formula, symmetry, system, functional, remark, result, observed
CNTaW, Pm, biaxially strained by +4.5% in the (001) plane, r2SCAN meta-GGA, -, lattice parameter a 5.291 angstrom; lattice constant b 3.057 angstrom; c 11.30 angstrom; calculated density 14.20 g cm⁻³; average nearest-neighbor distance 2.225 angstrom; d_min(W–first shell) 2.177 angstrom, -
Mo2W5, I4/mmm, biaxially strained by +2.4% in the (001) plane, DFT (PBEsol), -, average DOS within approximately ±0.2 eV of the Fermi level 0.541 states/eV per atom; E_strained − E_unstrained 32.34 meV/atom; mean biaxial stress (tension positive) 13.24 GPa, -
GeMgSSe, R3m, -, PET-OMat-S (machine-learned potential), -, isotropic shear modulus μ (Hill approximation) 30.70 GPa; E_Hill 77.59 GPa; elastic stiffness coefficient c11 103.2 GPa; elastic stiffness coefficient c12 38.45 GPa; elastic stiffness coefficient c13 30.31 GPa; elastic stiffness coefficient c33 89.86 GPa, -
monoclinic zirconium(IV) oxide, -, biaxially strained by -0.8% in the (010) plane, rev-vdW-DF2, doubtful, electron band mass 1.31 m₀, -
lead monotelluride (PbTe), Cmcm, -, rev-vdW-DF2, -, calculated density 8.189 g cm⁻³; average nearest-neighbor distance 3.042 angstrom; lattice parameter a 4.524 angstrom; lattice constant b 12.66 angstrom; c 4.741 angstrom; mean bond length between the Te site and its 5 nearest neighbours 3.230 angstrom, PbTe (Fm-3m): density = 8.1 g/cm³
Cd2SeSn2Te3, Pmm2, -, r2SCAN meta-GGA, -, average DOS within approximately ±0.2 eV of the Fermi level 0.170 states/eV per atom, -
lutetium monosulfide (LuS), F-43m, -, RPBE, -, E_f -1.43 eV per atom, "LuS (Fm-3m): formation enthalpy = -416.6 kJ/mol (powder, 298 K, Knudsen effusion mass spectrometry with Gibbs-Duhem integration)"
GeO4Si, I-4, -, PET-MAD-S 1.6 (machine-learned potential), -, atomic volume 15.3 Å^3/atom, -
ReS2Te2W, P-6m2, -, optB88-vdW, -, E_f -0.16 eV per atom, -
cubic lead(II) titanate, Pm-3m, -, DFT (PBEsol), -, lowest q = 0 optical phonon frequency ν_opt (minus sign if imaginary) -147.4 cm-1, -
HfGeO4, Pmmn, -, SCAN, -, calculated minimum direct band gap 1.617 eV, -
SnPb2Si3Ge6, P31m, -, PET-OMat-S (machine-learned potential), without LO-TO splitting, ω_max(Γ) 329 cm-1, -
HfO8Zr3, Pmm2, biaxially strained by -1.6% in the (100) plane, HSE06@PBE, -, calculated band gap 6.08 eV, -
WC, F-43m, -, PET-OMat-S (machine-learned potential), -, atomic volume 13.0 Å^3/atom, WC (P-6m2): volume = 10.38 Å³/atom (diffraction)
LiRhCuBi, F-43m, -, PET-OMAD-S (machine-learned potential), -, elastic stiffness coefficient c11 89.71 GPa; elastic stiffness coefficient c12 106.5 GPa; elastic stiffness coefficient c44 28.82 GPa, -
BaO6SrZr2, Amm2, -, DFT (PBEsol), -, E_f -3.40 eV per atom, -
AlGa2Sb3, P3m1, -, DFT (PBEsol), -, calculated band gap 0.24 eV, -
CrTi2HfN4, Pmmm, "+2% biaxial strain in the (001) plane, other dimensions held", rVV10, -, average DOS within approximately ±0.2 eV of the Fermi level 0.423 states/eV per atom; spin polarization ratio near the Fermi energy -7.17 %; largest on-site spin moment 2.115 Bohr magnetons, -
half-Heusler LuNiSb, F-43m, -, PBE+U, doubtful, longitudinal wave velocity of the polycrystalline aggregate 4.221 km/s; transverse wave speed cT in a polycrystalline solid 2.453 km/s; elastic Debye temperature θD 297.7 K, "longitudinal speed of sound = 4.5 km/s (polycrystal, 295 K, ultrasonic pulse measurement), transverse speed of sound = 2.585 km/s (polycrystal, 295 K, ultrasonic pulse measurement)"
Au2InNi, Pmmm, -, PET-OMat-S (machine-learned potential), -, B0 126 GPa, -
CNb2S MAX phase, -, -, DFT (PBEsol), -, E_f -0.96 eV per atom, -
B1 hafnium(IV) carbide, -, biaxially strained by -3% in the (001) plane, RPBE, -, calculated band gap 0.00 eV, -
B2 MnNi, Pm-3m, -, DFT (PBEsol), -, calculated density 7.980 g cm⁻³; average nearest-neighbor distance 2.486 angstrom; lattice parameter a 2.870 angstrom; mean bond length between the Mn site and its 12 nearest neighbours 2.614 angstrom, "a = 2.97 Å (β, cubic, powder, precipitate isolated from aged Fe-Ni-Mn martensite, X-ray diffraction)"
N8Si5Zr, I-4, -, DFT (PBEsol), -, electron band mass 1.01 m₀, -